Simulation summary

According to DFT (LDA), Li2BaCaAs2 (P-3m1) has a volume per atom of 22.0 A^3/atom. At the SCAN+rVV10 level, Cs2CdS2 (Ibam) shows a volume per atom of 34.4 A^3/atom. At the DFT (r2SCAN) level, BaAl3Si (I4mm) (remark: doubtful: two programs disagree under PBEsol) shows a volume per atom of 22.5 A^3/atom. According to rev-vdW-DF2, SrPbF6 (P312) has a volume per atom of 18.4 A^3/atom. Measurements on SrPbF6 (P42/mmc) find a volume of 15.20 Å³/atom (diffraction). According to hybrid DFT (HSE06), Ti6Al2O (P-3m1) has a volume per atom of 14.8 A^3/atom. At the MACE-MPA-0 (machine-learned potential) level, MnNi3S4 (P-43m) shows a volume per atom of 17.6 A^3/atom. At the r²SCAN+D3(BJ)-ATM level, Sr2Au2MgO2Se2 (I4/mmm) shows a volume per atom of 18.1 A^3/atom. According to DFT (r2SCAN), La2AgIn3 (P3m1) has a volume per atom of 27.9 A^3/atom. According to vdW-DF2, Ba2LuSbO6 (Fm-3m) has a volume per atom of 15.8 A^3/atom. According to rVV10, TiSSe (P63mc) has a volume per atom of 21.4 A^3/atom. At the rVV10 level, CoAsO4 (C2/m) (at 4 GPa) shows a volume per atom of 10.0 A^3/atom. According to PET-OMat-S (machine-learned potential), CdSiP2 (I-42d) (+1.2% uniaxial strain along [110]) has a volume per atom of 21.8 A^3/atom.